First-principles data

With r2SCAN+rVV10, we obtain for tetragonal ordered Cd0.5Hg0.5Br2 (P-4m2, tetragonal) a hole mass (harmonic mean over directions) of 0.769 m_e.
Calculations on rhombohedral ScInO3 (R-3c, rhombohedral) with SevenNet-l3i5 (machine-learned potential) yield a lowest optical phonon at the zone centre (negative if imaginary) of -160.5 cm⁻¹.
With r²SCAN, we obtain for orthorhombic Ta3VO10 (Amm2, orthorhombic) (-1.6% isotropic strain within the (001) plane) a longest distance from Ta to its first shell of neighbours of 2.001 Å and a strain normal to the (001) plane of 1.085 %.
With MACE-MPA-0 (machine-learned potential), we obtain for monoclinic Hf3PtSi4 (Pm, monoclinic) a volume of 17 Å³/atom.
Calculations on cubic LaPtBi (F-43m, cubic) (constrained to the DyPtBi lattice) with r²SCAN yield a bulk modulus of 131 GPa.
Calculations on trigonal ordered Ga0.5Al0.5N (P3m1, trigonal) (+1.5% isotropic strain within the (0001) plane) with PBE (remark: doubtful: it includes the strain energy of another functional's geometry) yield an energy relative to the unstrained cell of -1.953 meV/atom.
Calculations on cubic BiSb (F-43m, cubic) with WC (remark: doubtful: it includes the strain energy of another functional's geometry) yield an energy relative to the R3m structure of 320.2 meV/atom.
With PBEsol, we obtain for orthorhombic PdSn (Pnma, orthorhombic) (+0.5% isotropic strain within the (010) plane) a longest distance from Sn to its first shell of neighbours of 2.805 Å and a strain normal to the (010) plane of -0.747 %.
Calculations on InGaTe2 (P4/ncc) with rev-vdW-DF2 yield a volume of 30 Å³/atom.
With r²SCAN, we obtain for tetragonal ScGaAl2P4 (P4/mmm, tetragonal) (+3% isotropic strain within the (001) plane) a volume of 18 Å³/atom.
Calculations on a 2D form of VMoO5 (in-plane uniaxial ε = +2%, ⊥ shortest lattice translation, other dimensions kept constant) with HSE03 (remark: doubtful) yield a net magnetic moment of 0.1 μB/atom.
Calculations on tetragonal ordered SrHf0.5Ti0.5O3 (I4/m, tetragonal) (-1% isotropic strain within the (001) plane) with vdW-DF2 yield an energy relative to the unstrained cell of 2.430 meV/atom and a mean in-plane stress, positive in tension of -2.833 GPa.
Calculations on trigonal Zn3SSeTe (P3m1, trigonal) with LDA+SOC yield a calculated band gap of 0.0 eV.
Calculations on MgPbN2 (R-3m) with PBE0@PBE yield a calculated band gap of 1.5 eV.
With LDA, we obtain for tetragonal MnCoPdFe (P4mm, tetragonal) a calculated band gap of 0.0 eV.
With PBE, we obtain for tetragonal WS3 (P4/nmm, tetragonal) (1 GPa) a calculated band gap of 0.0 eV.
With PBEsol, we obtain for tetragonal Pb2TiNbO6 (P4/mmm, tetragonal) a density of 8.554 g/cm³, a mean distance to the nearest neighbour of 2.131 Å, a lattice constant a of 3.984 Å, a lattice constant c of 7.962 Å and a mean distance from the Nb site to its 6 nearest neighbours of 1.998 Å.
Calculations on trigonal Ga4N3As (P3m1, trigonal) (under uniaxial strain of +3% in the [1-100] direction, other dimensions fixed) with LDA yield a mean distance to the nearest neighbour of 2.003 Å, a shortest distance from As to its first shell of neighbours of 2.303 Å and a longest distance from As to its first shell of neighbours of 2.489 Å.
Calculations on orthorhombic Pb2TlNbO6 (Amm2, orthorhombic) with MACE-MPA-0 (machine-learned potential) yield a lowest optical phonon at the zone centre (negative if imaginary) of 46.15 cm⁻¹.
Calculations on orthorhombic Ca2Ga2O5 (Ima2, orthorhombic) with r²SCAN yield a formation energy of -2.6 eV/atom.
With SevenNet-l3i5 (machine-learned potential), we obtain for orthorhombic PdRuSi2 (Pmc21, orthorhombic) a lowest optical phonon at the zone centre (negative if imaginary) of 76.63 cm⁻¹.
With PET-MAD-S 1.6 (machine-learned potential), we obtain for monoclinic In4P2NSb (Cm, monoclinic) a formation energy of -0.1 eV/atom.
Calculations on trigonal ordered In0.5Ga0.5N (P3m1, trigonal) with GW (G0W0@PBE) yield a calculated band gap of 0.5 eV. As measured, In0.5Ga0.5N (alloy, wurtzite, P63mc) has a band gap of 1.75 eV (film, 295 K, optical absorption).
With revPBE, we obtain for a sheet of WSSe a mean in-plane Young's modulus of the sheet of 123.3 N/m.
Calculations on trigonal Hf2N2S (P-3m1, trigonal) with r²SCAN yield a mean electron effective mass of 0.44 m_e.
Calculations on NaCl-type NaBr with PBEsol yield a calculated smallest direct gap of 4.067 eV. Experiment gives it a band gap of 7.5 eV (rock-salt, approximate).
With PBE+D3(BJ), we obtain for trigonal NbRe3S6Se2 (P3m1, trigonal) a density of states within about 0.4 eV of the Fermi level of 0.755 states/eV per atom and a spin polarisation near the Fermi level of 1.17 %.
Calculations on rhombohedral AgBiO3 (R-3, rhombohedral) with r²SCAN yield a volume of 15 Å³/atom. Measurements on AgBiO3 (R-3) find a volume of 14.81 Å³/atom (diffraction).
With PBE+D3(BJ), we obtain for β-GaS (P63/mmc, hexagonal) an elastic constant C33 of 39.70 GPa, an elastic constant C44 of 9.96 GPa and a Poisson's ratio (Hill average) of 0.247. Measurements on it find a C33 of 36 GPa and a C44 of 8.1 GPa (β, single crystal, Brillouin scattering).
Calculations on GaBP2 (P3m1) (+2% biaxial strain in the (0001) plane) with PBEsol (remark: without LO-TO splitting) yield a highest zone-center phonon frequency of 701 cm-1.
Calculations on rhombohedral VMn3O8 (R-3m, rhombohedral) (under uniaxial strain of +2.25% in the [11-20] direction, other dimensions fixed) with LDA yield a density of states within about 0.4 eV of the Fermi level of 0.350 states/eV per atom and a largest spin moment on one atom of 2.751 μB.
With PET-OMat-S (machine-learned potential), we obtain for hexagonal TaW2Mo2C5 (P-6m2, hexagonal) a transverse speed of sound in a polycrystal of 4.233 km/s and an elastic Debye temperature of 633.8 K.